Simulation summary

Within PBE+D3(BJ), WMo2S6 in Cm is found to have a volume of 17.2 Å³ per atom. W₇Ta in C2/m was studied in r2SCAN+rVV10, where its calculated band gap equals 0.00 eV. Within PET-OMat-S (machine-learned potential), Be4La2YScO10 in P1 (-1% uniaxial strain along [001]) is found to have a volume of 11.1 Å³ per atom. Pb₄HgSnTe₆ in P3̄m1 was studied in HSEsol, where its calculated band gap equals 0.42 eV. TiSiO₄ in Cmmm (ε_biax = +3% in the (001) plane) was studied in DFT-PBEsol, where its volume equals 9.5 Å³ per atom. In the lab, Sr2PbO4 (Pbam) shows an optical gap of 1.75 eV (roughly, at room temperature, by diffuse reflectance, on a powder). Sr₂PbO₄ in Pbam (+1.5% strain along the [100] axis, no transverse cell relaxation) was studied in DFT-PBEsol, where its calculated band gap equals 1.42 eV. As measured, unstrained Mg2SiO4 (spinel, Fd-3m) has a highest zone-centre phonon of 837 cm⁻¹ (powder, micro-Raman). Mg₂SiO₄ in P3̄m1 (ε_biax = -1.5% in the (101̄0) plane) was studied in DFT-PBEsol (remark: without LO-TO splitting), where its highest zone-center phonon frequency equals 981 cm⁻¹. Experimentally, unstrained Fe0.25Co0.25Ni0.25Pt0.25 (alloy, Fm-3m) has a saturation moment per atom of 1.456 μB (50 K, isothermal magnetization curve). FeCoPtNi in Pmmm (+1.5% strain along the [010] axis, no transverse cell relaxation) was studied in RPBE, where its net magnetic moment equals 1.41 μB per atom. Within optB88-vdW, MnCoNi₆ in P4/mmm (remark: doubtful: it includes the strain energy of another functional's geometry) is found to have a formation energy of -0.03 eV per atom. IrPt₃Si₄ in Pm (-2% axial strain in the [001] direction) was studied in DFT-PBEsol, where its longest distance from Ir to its first shell of neighbours equals 2.891 Å and its mean transverse strain equals 0.675 %. Within PET-OMat-S (machine-learned potential), LiAgCl₂ in P3m1 is found to have an elastic constant C44 of 5.95 GPa. GaAl₂As₃ in P3m1 (+1.6% axial strain in the [11̄00] direction) was studied in GW (G0W0 from PBE), where its calculated smallest direct gap equals 1.805 eV. CdAlInTe₄ in I4̄ (under 2 GPa pressure) was studied in DFT-PBE, where its volume equals 33.1 Å³ per atom. Within MACE-MPA-0 (machine-learned potential), Nb2TiVO8 in Pmmm is found to have a volume of 11.6 Å³ per atom. ZrVH₃ in Cmcm was studied in DFT-PBE, where its formation energy equals -0.25 eV per atom. Ag2CuSn in Pmm2 was studied in DFT-r2SCAN, where its volume equals 17.3 Å³ per atom.